Crystal, Symmetry, System, Functional, Remark, Calculated least direct gap [eV], measured
hexagonal ILiO₃, -, -, "r²SCAN+rVV10, corrected for spin-orbit coupling", -, 4.11, -
cesium dysprosium zinc telluride CsDyZnTe₃, "Cmcm, no. 63", structure from r2SCAN with the rVV10 vdW correction, G₀W₀@HSE06, 4f levels left out, 2.83, "band gap 2.12 eV (orthorhombic, approximate)"
LBO (LiB3O5), Pna21, on the r2SCAN structure, HSE06 with spin-orbit coupling, -, 8.35, "band gap 7.75 eV (298 K, direct)"
lithium gadolinium fluoride LiGdF₄, "I4₁/a, no. 88", -, RPBE, -, 4.62, -
inverse spinel CoGa₂O₄, "Imma, no. 74", at the r2SCAN+U geometry, G₀W₀@r²SCAN, -, 2.20, -
matlockite-type ClFSr, -, -, HSE, -, 7.37, -
BeO₄S, "I-4, no. 82", -, r²SCAN, -, 8.07, -
trirutile CoO₆Ta₂, -, -, HSEsol, -, 3.81, "optical gap 3.22 eV (taking the gap as direct, at an unstated temperature, by diffuse reflectance, on a powder)"